[LDA] PtCdSb3 [I4mm], two-dimensional crystal, 1L nanosheet (remark: doubtful): work function φ = 4.55 eV
[PBEsol] WMoN (110) surface [Imma], thickness t = 5.9 Å: work function φ = 4.38 eV
[PBEsol] ZrWC2 [P-6m2], (11-20) surface, 6.1 Å film: work function φ = 3.50 eV
[LDA] D019 Ti3Ga (0001) surface, thickness t = 20.7 Å: work function φ = 4.38 eV
[LDA] tellurium-I (0001) surface, thickness t = 13.9 Å: work function φ = 4.80 eV; vs measured: Te (P3121): work function 4.95 eV
[PBEsol] CSi3 (11-20) surface [P3m1], thickness t = 10.1 Å: work function φ = 4.67 eV
[WC] PtNiGeSi [Pmn21], (100) surface, 3.6 Å film: work function φ = 4.81 eV
[PBE] TaGeC2 (10-10) surface [P63mc], thickness t = 11.3 Å: work function φ = 4.52 eV
[r²SCAN] beta-molybdenum monoboride (001) surface [Cmcm], thickness t = 4.6 Å: work function φ = 4.21 eV
[rev-vdW-DF2] HfZrTiSe6 [R3], two-dimensional crystal, number of layers: 2: work function φ = 5.52 eV
[PBEsol] HfZrC2 (100) surface [P4/nmm], thickness t = 6.6 Å: work function φ = 3.22 eV
[WC] TaNbBi2 (010) surface [Imm2], thickness t = 5.8 Å: work function φ = 4.13 eV
[PBE] ε-Au3In (100) surface, thickness t = 7.1 Å: work function φ = 4.73 eV
[LDA] WC-type niobium mononitride (11-20) surface, thickness t = 7.3 Å: work function φ = 4.30 eV; vs measured: NbN (phase not stated): work function 3.92 eV
[PBE+D3(BJ)] Si2CGe [P-4m2], (100) surface, 5.2 Å film: work function φ = 4.61 eV
[PBEsol] ZrTiCu2 (110) surface [P4/mmm], thickness t = 8.9 Å (remark: doubtful): work function φ = 3.42 eV
[PBEsol] InPb4Te5 (100) surface [I4/mmm], thickness t = 4.5 Å: work function φ = 4.08 eV
[PBE] PdTaNbS6, sheet: work function φ = 5.60 eV
[PBE] HfTaC2 (110) surface [P4/mmm], thickness t = 4.6 Å: work function φ = 3.12 eV
[PBE+D3(BJ)] HfSTe [P3m1], sheet, 4 layers (remark: doubtful): work function φ = 4.83 eV
[r²SCAN] SrZrAg2Ga2 (100) surface [Imm2], thickness t = 6.4 Å: work function φ = 3.32 eV
[PBE] W4Mo (010) surface [Fmmm], thickness t = 8.9 Å: work function φ = 4.81 eV
[PBE] fluorite-type nickel disilicide (111) surface, thickness t = 9.4 Å: work function φ = 4.42 eV; vs measured: NiSi2 (Fm-3m): work function 5.03 eV
[PBE+D3(BJ)] Nb5S8 [C2/m], two-dimensional crystal, 1L nanosheet: work function φ = 5.95 eV
[PBEsol] Hf6Ta2TeSSe14, neutral Hf vacancy (site 3 of 4) in a sheet, 24-atom cell: work function φ = 5.70 eV
[r2SCAN+D3(BJ)] SrAuSi3 [I4mm], (100) surface, 4.4 Å film: work function φ = 4.09 eV
[PBE] MoCrC2 [P-3m1], (10-10) surface, 9.7 Å film (remark: doubtful): work function φ = 4.48 eV
[LDA] LaSe (lanthanum monoselenide), (110)-oriented film, thickness t ≈ 8 Å: work function φ = 2.79 eV
[LDA] CoNiAsI [P3m1], two-dimensional crystal, number of layers: 2 (remark: doubtful): work function φ = 3.69 eV
[PBE] B33 ZrNi [Cmcm], (001) surface, 12.2 Å film: work function φ = 3.87 eV
[PBE] L10 PtNi (110) surface [P4/mmm], thickness t = 7.6 Å: work function φ = 5.02 eV
[WC] Co2NiSi6 [Immm], (100) surface, 7.5 Å film: work function φ = 4.94 eV